Experiment gives ZnS (F-43m) a highest zone-centre phonon of 277.5 cm⁻¹ (16 K, Raman scattering). zinc-blende ZnS (space group F-43m) was studied in DFT (PBE) (remark: without LO-TO splitting), where its highest-frequency Γ mode without LO–TO splitting equals 263 cm-1.

Within DFT (PBE), rock-salt hafnium nitride (remark: without LO-TO splitting) is found to have a highest-frequency Γ mode without LO–TO splitting of 486 cm-1.

TaNbGe2 (space group R-3m) was studied in MACE-MPA-0 (machine-learned potential), where its compression modulus equals 145 GPa.

In5PAs4 (space group #8) was studied in LAK (remark: doubtful: it includes the strain energy of another functional's geometry), where its formation energy equals -0.46 eV/atom.

Within DFT (PBE), CoPt2NiSi4 (space group #6) is found to have a formation energy of -0.57 eV/atom.

h-boron nitride (space group #194) (-0.75% uniaxial strain along [1-100]) was studied in GFN1-xTB (tight binding), where its E_strained − E_unstrained equals 1.251 meV per atom and its σ_uniaxial (tensile > 0) equals -5.869 GPa.

Within MACE-MPA-0 (machine-learned potential), Pb2HfNbO6 (space group #123) (-0.5% uniaxial strain along [001]) is found to have an average volume per atom of 14.1 Å³/atom.

In experiments on BaSrTi2O6 (alloy, Pm-3m), the band gap is 3.46 eV (film, optical absorption edge). Within GW (G0W0 from PBE), BST50 (space group #6) (at 6 GPa) is found to have a theoretical bandgap energy of 3.49 eV.

When unstrained WO3 (P21/c) is measured, the smallest direct gap is 3.5 eV (direct optical gap, photoelectrochemical). Within revPBE, ReO3-type tungsten trioxide (-3% uniaxial strain along [110], other dimensions held) is found to have a theoretical minimum vertical band gap of 1.672 eV.

PdPtGe2 (space group #31) (on the lattice of PdNiGe2) was studied in DFT (LDA), where its theoretical bandgap energy equals 0.00 eV.

As measured, unstrained AgBr (Fm-3m) has a highest zone-centre phonon of 85 cm⁻¹ (25 K, far-infrared reflection). rock-salt silver bromide (space group #225) (+0.5% biaxial strain in the (111) plane) was studied in AM05 (remark: without LO-TO splitting), where its highest-frequency Γ mode without LO–TO splitting equals 84 cm-1.

Within PET-OMat-S (machine-learned potential), TaCoNiSi2 (space group #119) is found to have a c44 of 88.80 GPa.

Ir3Ag (space group Cmmm) was studied in MACE-MPA-0 (machine-learned potential), where its average volume per atom equals 14.9 Å³/atom.

alumina (space group #148) (+2% uniaxial strain along [0001]) was studied in PBE+D3(BJ), where its electron effective mass equals 0.39 mₑ.

Within TPSS, SnSi5C6 (space group P3m1) (-1.6% biaxial strain in the (0001) plane) is found to have a theoretical minimum vertical band gap of 2.166 eV.

Within DFT (LDA), MnFe3 (space group #187) is found to have a mass per unit volume of 9.541 g/cm3, an average nearest-neighbor distance of 2.366 angstrom, a lattice parameter a of 2.417 angstrom, a lattice constant c of 7.654 angstrom and a minimum nearest-neighbour distance for Fe of 2.363 angstrom.

A two-dimensional structure of GeSSe (-3% biaxial strain in its plane) was studied in hybrid DFT (HSE06) (remark: doubtful: the result may owe much to the strain of another method's geometry), where its theoretical minimum vertical band gap equals 1.272 eV.

CuBiO2 (space group #99) was studied in SevenNet-l3i5 (machine-learned potential), where its average volume per atom equals 14.7 Å³/atom.

Within PET-OMat-S (machine-learned potential), PdPt3Ge4 (space group #6) is found to have a compression modulus of 137 GPa.

Within DFT (PBE), CsAgO (space group #139) (-2% biaxial strain in the (001) plane) (remark: without LO-TO splitting) is found to have a highest-frequency Γ mode without LO–TO splitting of 475 cm-1.

Within DFT (PBE), InGaAl2N4 (space group #160) is found to have a lattice parameter a of 3.246 angstrom, a lattice constant c of 32.12 angstrom, a mass per unit volume of 5.007 g/cm3 and an average nearest-neighbor distance of 1.940 angstrom.

Ti4VCN4 (space group R3m) was studied in GFN1-xTB (tight binding), where its c44 equals 103.0 GPa.

InAl5P6 (space group Cm) was studied in PET-OMAD-S (machine-learned potential), where its Voigt–Reuss–Hill shear modulus equals 38.94 GPa and its VRH-averaged elastic modulus E equals 100.4 GPa.

Within DFT (PBE), LiNbO3-type magnesium metastannate (-2% uniaxial strain along [0001]) is found to have an average volume per atom of 11.7 Å³/atom.